| Crystal | Symmetry | Case | Method | Theoretical VBM–CBM gap [eV] | experiment |
|---|---|---|---|---|---|
| YTi2S4I | P4/mmm | -3% biaxial strain in the (001) plane | LAK | 0.00 | - |
| Li₁₀SiP₂Se₁₂ | P4₂mc | - | N12 | 1.56 | - |
| SrCuTeF | P4/nmm | - | GW (G0W0@r2SCAN) | 2.42 | - |
| TlCdCrBr6 | P312 | - | DFT-HSE06 | 2.47 | - |
| B2 VRu | - | - | DFT-r2SCAN | 0.00 | band gap 0 eV (CsCl type, a metal, no gap) |
| In5AlP5As | P3m1 | on the lattice of Ga5AlP5As | DFT-HSE06 | 1.38 | - |
| Hf₃WS₆Se₂ | C2/m | - | DFT-HSE06 | 0.00 | - |
| TiAlO₃ | R3̄ | +1.5% biaxial strain in the (0001) plane | DFT-PBEsol | 0.00 | - |
| Fe₇Co | R3̄m | - | DFT-HSE06 | 0.00 | - |
| HfFeNiSi₂ | I4̄m2 | - | DFT-HSE06 | 0.00 | - |
| MgS (magnesium monosulfide) | P4₂/mnm | - | DD-r2SCANH | 5.58 | - |
| cubic BaZrO3 | Pm-3m | - | DFT-PBEsol | 3.17 | band gap 5.0 eV (perovskite, powder, optical spectroscopy) |